First-principles data

r2SCAN predicts that trigonal calcium niobium tin oxide (Ca3NbSn2O9) (P-3m1) (remark: doubtful: a missing or small moment may come from starting with too little spin, or none) has a computed band gap of 0.0 eV. PBEsol gives paramontroseite VO2 (Pnma) (+3.6% shear strain between [001] and [100]) (remark: without LO-TO splitting) a highest-frequency Γ mode without LO–TO splitting of 649 cm^-1. As measured, unstrained VO2 (low-temperature phase, P21/c) has a highest zone-centre phonon of 710 cm⁻¹ (infrared-active, E perpendicular to a_m, infrared spectroscopy). HSE12+SOC predicts that alpha-Bi2SeO5 (Aem2) has a computed lowest direct bandgap of 4.123 eV. PBEsol gives tetragonal intermetallic In3Sc2Au2Zn (P-4m2) a density of states N(E) averaged over approximately EF ± 0.2 eV of 0.420 states/eV per atom. SevenNet-l3i5 (machine-learned potential) gives tetragonal intermetallic LaPdHgGa2 (I-4m2) a bulk modulus B0 of 82 GPa. PBEsol gives cubic BaO (barium monoxide) (F-43m) an E_form of -2.5 eV/atom. Experimentally, BaO (Fm-3m) has a formation enthalpy of -553.5 kJ/mol. PET-MAD-S 1.6 (machine-learned potential) gives orthorhombic intermetallic YPb2 (Cmcm) (remark: without LO-TO splitting) a highest-frequency Γ mode without LO–TO splitting of 144 cm^-1. PET-MAD-S 1.6+D3(BJ) (machine-learned potential) gives monoclinic Al4InSb4P (Cm) a cell volume per atom of 28 Å³/atom. SevenNet-0+D3(BJ) (machine-learned potential) predicts that hexagonal Ga4Se3S (P63mc) (under biaxial strain of +1.2% in the (0001) plane) has a lowest optical phonon frequency at Γ (imaginary shown as negative) of 11.25 cm^-1. rMGGAC predicts that cubic zirconium platinum germanide (ZrPtGe) (F-43m) has an average electron effective mass of 1.01 m_e. TM predicts that Li3NbS3Te (R3m) (+2% biaxial strain in the (0001) plane, other dimensions held) has a strain energy of 0.587 meV/atom and a ⟨σ∥⟩ (tension positive) of 0.522 GPa. r2SCAN gives orthorhombic intermetallic NbWPd2 (Pmmm) an E_form of -0.1 eV/atom. r2SCAN+D3(BJ)-ATM predicts that V5Zn (Cmmm) has a density of states N(E) averaged over approximately EF ± 0.2 eV of 1.021 states/eV per atom. HSE06 predicts that tetragonal gallium aluminum nitride (GaAl2N3) (I4/mmm) has a computed lowest direct bandgap of 4.975 eV. As measured, GaAl2N3 (alloy, P63mc) has a band gap of 4.87 eV (film, optical transmittance and reflectance). r2SCAN gives Ge4SnC3 (P3m1) (remark: without LO-TO splitting) a highest-frequency Γ mode without LO–TO splitting of 801 cm^-1. PET-MAD-S 1.6 (machine-learned potential) predicts that CdTi2C MAX phase has an E_form of -0.7 eV/atom.